First-principles data

- MgCd2S3 (I-4m2), +0.5% uniaxial strain along [001]: GGA-PBEsol (remark: without LO-TO splitting) highest-frequency Γ mode without LO–TO splitting 348 cm⁻¹
- Al2Ga2SnSb2Te (C2): LMBJ m_h* (harmonic average over directions) 0.266 m₀
- AuCu3 (I4/mmm): EAM (force field) V/N 13.2 A^3/atom [lab value: AuCu3 (Pm-3m): volume 13.08 Å³/atom (diffraction)]
- SrPtSi3 (I4mm): HSE (remark: without LO-TO splitting) highest-frequency Γ mode without LO–TO splitting 388 cm⁻¹
- CsAuCaTe2 (Cmme): GGA-PBEsol (remark: without LO-TO splitting) highest-frequency Γ mode without LO–TO splitting 234 cm⁻¹
- KNa2CuO2 (I4/mmm): r²SCAN calculated density 3.087 g/cm³, ⟨d_NN⟩ 2.141 angstrom, cell parameter a 4.611 angstrom, length of lattice vector c 9.140 angstrom, mean bond length between the K site and its 22 nearest neighbours 3.377 angstrom
- Cs2AgRhCl6 (P-3m1), +2% biaxial strain in the (10-10) plane: GGA-PBEsol strain energy 1.565 meV/atom, avg. in-plane stress (+ = tension) 0.427 GPa
- Li3BrICl (Cc), -0.75% biaxial strain in the (100) plane: GGA-PBEsol (remark: without LO-TO splitting) highest-frequency Γ mode without LO–TO splitting 374 cm⁻¹